Within GGA-PBEsol, CuGaSTe [No. 25] is found to have a volume of 22.5 Å³ per atom.

Experimentally, unstrained SiO2 (P3221) has a volume of 12.56 Å³/atom (diffraction). Within non-SCC DFTB (tight binding), SiO2 [P6322] (+2.4% biaxial strain in the (10-10) plane) is found to have a volume of 15.4 Å³ per atom.

Within r²SCAN, InAlP2 [R3m] (+2.4% uniaxial strain along [11-20], other dimensions held) is found to have a hole mass (harmonic mean over directions) of 0.285 m_e, an energy relative to the unstrained cell of 5.608 meV/atom and a uniaxial stress, positive in tension of 3.190 GPa.

CoPd2Ni [No. 8] was studied in GGA-PBE, where its density of states within about 0.2 eV of the Fermi level equals 1.237 states/eV per atom, its mean Fermi velocity equals 2.511 10⁵ m/s, its spin polarisation near the Fermi level equals -77.18 % and its largest spin moment on one atom equals 1.977 μB.

RbBe2BO3F2 [No. 155] was studied in r²SCAN, where its formation energy equals -3.07 eV per atom.

K [No. 166] was studied in LDA (remark: doubtful), where its mean Fermi velocity equals 7.479 10⁵ m/s.

ZrGeO4 [No. 65] was studied in GW (G0W0 from PBEsol), where its theoretical band gap equals 3.03 eV.

Within LDA, Mg2SbBr [No. 160] (remark: doubtful) is found to have an elastic constant C44 of 8.96 GPa and a Poisson's ratio (Hill average) of 0.378.